Computed values

| formula | space group | case | theory | remark | result | lab value |
|---|---|---|---|---|---|---|
| MgHg2STe2 | Cm | at p = 1.5 GPa | PBEsol | doubtful: the gap is so narrow that the bands may be crossed or inverted | computed smallest direct gap 0.112 eV | - |
| Ga5N3As2 | R3m | - | r2SCAN | - | formation energy -0.23 eV/atom | - |
| GaGe | F-43m | on the lattice of SnGe | rSCAN | - | computed band gap 0.00 eV | - |
| TiCoGe | P63/mmc | - | HSE06 | - | density of states within about 0.2 eV of the Fermi level 0.523 states/eV per atom | - |
| layered perovskite Sr2MoO4 | - | - | r2SCAN | - | lattice constant a 3.901 Å; lattice constant c 12.95 Å; density 5.651 g/cm³; mean distance to the nearest neighbour 2.135 Å | a = 3.92, c = 12.84 Å (K2MgF4 type) |
| Ba3Cu2P4 | C2/m | cell parameters taken from Ba3Ag2P4 | optB88-vdW | - | density of states within about 0.2 eV of the Fermi level 0.163 states/eV per atom | - |
| SrLi2Pd | Cmcm | - | PET-OMat-S (machine-learned potential) | - | volume 23.9 Å³/atom | - |
| TaWMoN3 | R3 | +1.5% strain applied along the [0001] axis | vdW-DF2 | - | density of states within about 0.4 eV of the Fermi level 0.444 states/eV per atom | - |
| Ti6CSb | R-3 | - | HSE06 | - | formation energy -0.50 eV/atom | - |
| chalcopyrite copper aluminum diselenide | - | - | r2SCAN | - | electron effective mass 0.15 m_e | - |
| Mo2WN | P63/mmc | - | r2SCAN | doubtful: it includes the strain energy of another functional's geometry | formation energy 0.01 eV/atom | - |
| SrCaRuH6 | F-43m | - | RPA@r2SCAN | - | formation energy -0.62 eV/atom | - |
| In2GaAlN4 | Amm2 | - | r2SCAN | - | volume 13.1 Å³/atom | - |
| RuPd2NiSi4 | Pm | - | vdW-DF3-opt1 | - | density of states within about 0.2 eV of the Fermi level 0.244 states/eV per atom | - |
| ordered Cs2.5K0.5Bi | P-6m2 | - | r2SCAN | doubtful: the gap is so narrow that the bands may be crossed or inverted | computed band gap 0.11 eV | - |
| C6H8As8S8 | C2/m | at p = 3 GPa | rVV10 | doubtful: the cells may differ in a second way, such as a distortion that only some of them made, so their differences needn't come from the stated change | density of states within about 0.4 eV of the Fermi level 0.278 states/eV per atom | - |
| α-arsenic | - | under biaxial strain of +2.4% in the (0001) plane | PET-OMat-S+D3(BJ) (machine-learned potential) | - | volume 21.8 Å³/atom | unstrained As (R-3m): volume = 21.53 Å³/atom (diffraction) |
| ordered Ga0.5Al0.5As | P3m1 | cell parameters taken from InAlAs2 | QSGW | - | computed band gap 1.42 eV | - |
| Co5AlCu | I4mm | under biaxial strain of +1.6% in the (001) plane, other dimensions fixed | HSE06 | - | computed band gap 0.00 eV | - |
| SbNO | I212121 | - | HSE06 | - | computed band gap 2.60 eV | - |
| Pd12In2AlGa | I4/mmm | - | SevenNet-l3i5 (machine-learned potential) | - | bulk modulus 155 GPa | - |
| NbSe2 (niobium diselenide) | Pa-3 | - | vdW-DF3-opt2 | - | volume 21.6 Å³/atom | NbSe2 (P-6m2): volume = 21.56 Å³/atom (diffraction) |
| ordered Mg0.25Hg0.75Se | Amm2 | - | PBEsol | - | volume 28.3 Å³/atom | - |
| Na2MgZnF6 | R3 | - | r2SCAN | - | electron effective mass 0.65 m_e | - |